[PBE+U] Na3BiFe2O6 (C2/m): cell volume per atom = 13 Å³ per atom
[PBEsol] vacancy-ordered double perovskite Cs2TeI6: cell volume per atom = 43 Å³ per atom
[PBEsol] ZnCuAs (#216): cell volume per atom = 16 Å³ per atom
[SevenNet-l3i5+D3(BJ) (machine-learned potential)] AlAsO4 (P3121), +1.5% biaxial strain in the (0001) plane: cell volume per atom = 14 Å³ per atom; vs measured: unstrained AlAsO4 (P3121): volume 13.68 Å³/atom (diffraction)
[PBE+D3] GaInN2 (#156), uniaxially strained by -1% along [11-20]: cell volume per atom = 14 Å³ per atom
[LDA] Ti4CN3 (Cmmm): cell volume per atom = 9 Å³ per atom
[MACE-MPA-0 (machine-learned potential)] NbW (#11): cell volume per atom = 17 Å³ per atom
[PBE] PtCeSi2 (#63): cell volume per atom = 19 Å³ per atom; vs measured: volume 18.99 Å³/atom (diffraction)